First-principles data

Formula  Space group  System  Functional  Result  measured
AlNa3P2  Ibam  -  r2SCAN  volume 22.3 Å³ per atom  volume 22.63 Å³/atom (diffraction)
NbOSc3  Pm-3m  -  r2SCAN  energy of formation -1.16 eV per atom  -
SrGeO3  Pm-3m  -  r2SCAN  energy of formation -2.44 eV per atom  -
Sr3GeO5  I4cm  -  r2SCAN+rVV10  energy of formation -2.84 eV per atom  -
Ba3Sb4Zn2  C2/m  (11-2) surface plane  r2SCAN+rVV10  work function 3.73 eV  -
O9SrV4  P4/n  -  r2SCAN+U  volume 13.3 Å³ per atom  volume 13.19 Å³/atom (diffraction)
CdCl8Na6  Fm-3m  (210) surface plane  r2SCAN  surface energy 0.29 J/m²  -
AsS5Sc6  C2/m  -  r2SCAN  least plasma energy over polarisations 5.16 eV; ratio of the second-greatest to the greatest of the three principal plasma energies 0.99; share of sunlight that a flat surface absorbs 37 %; transmittance of daylight through a film 200 nm thick 1 %; plasmonic quality −ε1/ε2 at 555 nm 0.38; reflectance at 555 nm 30 %  -
AlCu2La2  Immm  -  r2SCAN  bulk modulus 56 GPa  -
Ca2MoO4  Pbca  -  HSE06  computed band gap 1.73 eV  -
Ba5I4Sb  I4/m  -  r2SCAN, from the Fermi surface  mean plasma frequency 3.46 eV  -
Ba2CuMg2P3  P63/mmc  -  an optimally tuned hybrid (PBE-based, with a spin-orbit correction)  computed excess of the least direct gap over the band gap, by the optimally tuned hybrid 0.58 eV  -